[r2SCAN+U] monoclinic barium monoferrite (#9): volume = 17 Å³/atom; vs expt.: BaFe2O4 (Cmc21): volume 15.47 Å³/atom (diffraction)
[r2SCAN meta-GGA] CuReO4 (P-1), no spin: volume = 33 Å³/atom
[HSEsol] tetragonal CuAlSi2N4 (#82): volume = 10 Å³/atom
[r2SCAN meta-GGA] monoclinic KCu3O2(AsO4)2 (#12): volume = 13 Å³/atom
[HSE06 hybrid DFT] orthorhombic BaLuNbO5 (#38): volume = 15 Å³/atom
[r2SCAN meta-GGA] orthorhombic YbOsIrB2 (#43), spin polarization neglected: volume = 15 Å³/atom
[r2SCAN+U] Ti2VO5 (C2/c): volume = 11 Å³/atom
[DFT (PBE)] orthorhombic La3B2N4 (#71): volume = 14 Å³/atom